[r2SCAN+rVV10] lithium tetrafluoroberyllate (Fddd, #70) (remark: without LO-TO splitting): ω_max(Γ) = 898 cm-1
[r2SCAN with independent particles and HSE06's gap, at 589 nm] CaBr₂O₄ (C2/m, #12), gap: HSE06, wavelength: 589, thickness: 500: real part of the refractive index at 589 nm (provided the direct gap exceeds the photon energy) = 2.08, optical birefringence at λ = 589 nm (provided ħω is below the direct bandgap) = 0.657
[r²SCAN] alpha-vanadia (Pmmn, #59): density = 3.39 g cm⁻³, E_compound − E_competing phases = 9 meV atom⁻¹, cohesive energy E_c = 5.83 eV atom⁻¹; vs experiment: density 3.357 g/cm³ (rhombic, 291 K), cohesive energy 5.68 eV per atom (atomization enthalpy at 298 K, from measured heats, thermochemical cycle)
[r2SCAN with independent particles and r2SCAN's gap] lithium barium iron nitride (LiBa₂Fe₂N₃) (C2/c, #15), gap: own, wavelength: 589, thickness: 500: variation of the optical absorption onset with polarisation = 0.09 eV, α(589 nm) = 23.91 per μm, maximum theoretical power conversion efficiency (PCE) of a solar absorber layer 500 nm thick = 21.4 %, ion-clamped dielectric constant within the independent-particle approximation (IPA) = 10.21
[PBEsol] YAuSiH (P3̄m1, #164): phonon-limited resistivity along the most conductive direction at 300 K = 29.73 μΩ cm, electrical resistivity anisotropy ratio (max/min) = 1.31, Ziman resistivity ρ_e-ph at T = 77 K = 6.07 μΩ cm, relative temperature coefficient of the electron-phonon resistivity, d(ln ρ)/dT, at 300 K = 0.378 % per K, electron momentum relaxation time at 300 K (Drude model) = 9.6 fs, plasma frequency (PBEsol) = 3.80 eV
[PBEsol] ZnAl intermetallic (P6̄m2, #187): magnetic moment = 0.00 μB per atom
[r²SCAN] suolunite (Ca₂Si₂O₅(OH)₂·H₂O): volume = 10.2 Å³/atom; vs experiment: volume 10.29 Å³/atom (diffraction)
[r²SCAN] HfMoZn intermetallic (Imma, #74): volume = 17.0 Å³/atom
[r2SCAN+rVV10] lithium titanium sulfide (Li₂TiS₃) (Fddd, #70): computed Kane energy E_P of the lowest direct interband transition = 0.00 eV, computed blueshift of the optical absorption onset from the electronic band gap = 0.34 eV
[r²SCAN] Ag₂Hg₉Sb₄I₈ (P4̄, #81): volume = 39.1 Å³/atom
[r2SCAN+D4] Pt2Se5Br4 (P2/m): volume = 25.5 Å³/atom
[r2SCAN+D4] lanthanum sulfide iodide (Pmmn, #59): density = 4.15 g cm⁻³, E_compound − E_competing phases = 68 meV atom⁻¹; vs experiment: LaSI (orthorhombic, Pbca): density 5.18 g/cm³ (X-ray density)
[r²SCAN] δ-Ti3Hg (Pm-3m): magnetic moment = 1.03 μB per atom
[r²SCAN] In2(BH4)Br (R3m): pressure dependence of the mean index of refraction d⟨n⟩/dP = 79.49 10⁻³ per GPa, max. stress optical coefficient (SOC) = 164.7 per TPa, largest longitudinal-mode acousto-optic figure of merit = 295.8 10⁻¹⁵ s³/kg, maximum n⁷p²/(ρv) for Brillouin scattering = 3781.5 10⁻⁹ m² s/kg
[r2SCAN, for the best-conducting or the mean polarisation] Mg₂Cu intermetallic (Pnma, #62), wavelength: 633, thickness: 10: lowest plasmon energy for the electric field along the most conductive direction or averaged over directions = 11.89 eV
[r²SCAN] ScVPt₆ intermetallic (Fm3̄m, #225): formation energy = -0.81 eV atom⁻¹